DFT results

Experimentally, unstrained NaCuO (I4/mmm) has a volume of 15.27 Å³/atom (diffraction). With SevenNet-l3i5 (machine-learned potential), we obtain for NaCuO (I4/mmm) (-1.5% biaxial strain in the (100) plane) a volume per atom of 15 Å^3/atom.

Calculations on EuAl4 (I4/mmm, No. 139) with PBEsol yield a minimum optical phonon frequency ω_min at the Γ point (imaginary modes negative) of 94.26 1/cm.

Calculations on LaYTa2S8 (Cm, No. 8) with PBE yield an electron effective mass of 0.44 m0.

Calculations on Pb7Si3 (R3m, No. 160) with PBEsol yield a ρ of 7.687 g/cc, a mean nearest-neighbor separation of 2.754 angstrom, a lattice constant a of 4.243 angstrom, a cell length c of 63.78 angstrom and an average distance from the Pb site to its 4 nearest neighbors of 2.959 angstrom.